Calculated properties

Q: What does HSE06 give for the gold aluminum chromium sulfide AuAlCr4S8 (F-43m, No. 216) (spins ferromagnetic)?
A: The calculated band gap Eg is 1.34 eV.

Task: estimate the LDA (VWN) result for HfSTe (P3m1, No. 156).
Answer: average vF 3.396 10⁵ m/s

Q: What does rev-vdW-DF2 give for a nanosheet of SnGeSb4Te8 (-1% uniaxial strain along a shortest lattice vector)?
A: The ionization energy is 4.74 eV.

Task: estimate the GW (G0W0 from PBE) result for hafnium germanate (HfGeO4) (P-4m2, No. 115).
Answer: calculated minimum direct band gap 1.886 eV

Q: What does PBEsol give for the sodium rhodium mercury silicide Na4Rh2HgSi (R3m, No. 160) (remark: doubtful: it includes the strain energy of another functional's geometry)?
A: The E_f is 0.11 eV atom⁻¹.

Task: estimate the PBE result for the zirconium nickel phosphide Zr4NiP (P4/mcc, No. 124).
Answer: average volume per atom 18.6 Å³ per atom

Task: estimate the PBEsol result for TiSiO4 (Cmmm) (+1.5% biaxial strain in the (001) plane).
Answer: calculated band gap Eg 1.07 eV

Task: estimate the PBEsol result for the cadmium zinc gallium oxide CdZnGa4O8 (F-43m, No. 216).
Answer: calculated band gap Eg 1.98 eV

Q: What does PBE give for rock-salt sodium bromide (Fm-3m, No. 225) (+2.4% biaxial strain in the (001) plane)?
A: The average volume per atom is 28.3 Å³ per atom.
Experiment gives unstrained NaBr (Fm-3m) a volume of 26.64 Å³/atom (diffraction).

Task: estimate the r²SCAN result for cassiterite (tin dioxide).
Answer: average volume per atom 12.1 Å³ per atom
Experimentally, SnO2 (P42/mnm) has a volume of 11.92 Å³/atom (diffraction).

Task: estimate the PBEsol result for the platinum cobalt silicide Pt3CoSi4 (P21/m, No. 11) (+3% biaxial strain in the (010) plane).
Answer: lattice constant a 5.551 Å, unit cell dimension b 3.391 Å, length of lattice vector c 12.15 Å, density ρ 10.98 g/cm^3, average distance from each atom to its closest neighbor 2.377 Å and distance from silicon to the closest atom in its first coordination shell 2.326 Å

Q: What does SevenNet-l3i5 (machine-learned potential) give for AlGa4As3Sb2 (Cm, No. 8) (+0.8% biaxial strain in the (001) plane)?
A: The strain-induced change in total energy is 0.877 meV atom⁻¹ and the direction-averaged in-plane stress σip (positive for tension) is 0.670 GPa.

Task: estimate the PBEsol result for Hf2Sr2O5Te (I422, No. 97) (at 4 GPa) (remark: doubtful: the result may have an error that comes from the set-up or the analysis).
Answer: electron band mass 0.67 m₀

Q: What does PET-OMAD-S+D3(BJ) (machine-learned potential) give for the zirconium titanium chloride ZrTiCl8 (P2, No. 3)?
A: The shear modulus (VRH average) is 8.56 GPa, the polycrystalline Young's modulus (Hill) is 21.50 GPa and the νH is 0.256.

Task: estimate the PET-OMat-S+D3(BJ) (machine-learned potential) result for AlB3N4 (Imm2).
Answer: average volume per atom 9.7 Å³ per atom

Q: What does PBE give for Pb6S3SeTe2 (C2/m, No. 12) (-1.6% uniaxial strain along [100])?
A: The lattice constant a is 14.37 Å, the unit cell dimension b is 4.431 Å, the length of lattice vector c is 12.46 Å, the density ρ is 7.709 g/cm^3, the average distance from each atom to its closest neighbor is 3.045 Å and the distance from tellurium to the closest atom in its first coordination shell is 3.215 Å.

Task: estimate the r²SCAN result for SnOS (P213, No. 198).
Answer: average volume per atom 15.7 Å³ per atom

Task: estimate the BLYP result for TaN (P63mc) (remark: doubtful: it includes the strain energy of another functional's geometry).
Answer: E_f -0.99 eV atom⁻¹
Measurements on TaN (phase not stated) find a formation enthalpy of -252.3 kJ/mol (298 K).

Task: estimate the PBEsol result for the Fe-Co-Pt compound FeCo6Pt (P4/mmm, No. 123) (-1.5% biaxial strain in the (110) plane).
Answer: total magnetic moment per atom 1.58 μB per atom

Task: estimate the PBEsol result for the Ru-Rh-Co compound Ru4RhCo3 (Pmm2, No. 25) (-2% biaxial strain in the (001) plane) (remark: doubtful).
Answer: total magnetic moment per atom 0.25 μB per atom

Task: estimate the optB88-vdW result for AlGa4PAs4 (R3m, No. 160) (-2% biaxial strain in the (0001) plane).
Answer: calculated minimum direct band gap 1.030 eV

Task: estimate the PBEsol result for silver aluminate (AgAlO2) (P63/mmc, No. 194) (+1.5% biaxial strain in the (0001) plane).
Answer: lattice constant a 2.925 Å, length of lattice vector c 12.13 Å, density ρ 6.166 g/cm^3, average distance from each atom to its closest neighbor 1.973 Å, distance from aluminum to the closest atom in its first coordination shell 1.936 Å and longest Al bond length in the first coordination shell 1.936 Å
Measurements on unstrained AgAlO2 (2H, P63/mmc) find a = 2.896, c = 12.219 Å (single crystal, X-ray diffraction).

Q: What does MACE-MPA-0 (machine-learned potential) give for silicon carbide (SiC) (P63mc, No. 186)?
A: The average volume per atom is 10.6 Å³ per atom.
In experiments on SiC (R3m), the volume is 10.34 Å³/atom (diffraction).

Task: estimate the rSCAN result for the strontium scandium titanium oxide SrSc2TiO6 (R32, No. 155) (remark: doubtful).
Answer: reciprocal of the direction-averaged inverse hole effective mass 1.664 m₀

Q: What does LDA give for γ-iron orthosilicate (Fd-3m, No. 227) (on the lattice of Co2SiO4)?
A: The total magnetic moment per atom is 1.14 μB per atom.

Q: What does MEAM (force field) give for alpha-iron (+2.25% uniaxial strain along [110])?
A: The strain-induced change in total energy is 4.234 meV atom⁻¹ and the uniaxial stress (tension positive) is 5.119 GPa.

Task: estimate the PBEsol result for CdZnSeTe (Pmm2, No. 25) (+2% uniaxial strain along [010]).
Answer: electron band mass 0.06 m₀

Task: estimate the PBE result for the cesium rubidium hydride CsRb3H4 (Pm-3m, No. 221) (-0.75% uniaxial strain along [110]).
Answer: average volume per atom 28.8 Å³ per atom

Task: estimate the MACE-MPA-0 (machine-learned potential) result for Ag2MgSiSe4 (I-4, No. 82) (remark: without LO-TO splitting).
Answer: ω_max(Γ) 364 cm^-1

Task: estimate the PBEsol result for alpha-tungsten trioxide (P4/nmm, No. 129).
Answer: average volume per atom 13.9 Å³ per atom
As measured, WO3 (P4/nmm) has a volume of 13.83 Å³/atom (diffraction).

Task: estimate the rev-vdW-DF2 result for the calcium lead fluoride CaPbF4 (P4/nmm, No. 129).
Answer: average volume per atom 15.7 Å³ per atom

Q: What does GFN1-xTB (tight binding) give for the indium gallium aluminum nitride In2GaAlN4 (I-4, No. 82) (+1.5% biaxial strain in the (001) plane)?
A: The strain-induced change in total energy is 2.339 meV atom⁻¹ and the direction-averaged in-plane stress σip (positive for tension) is 1.686 GPa.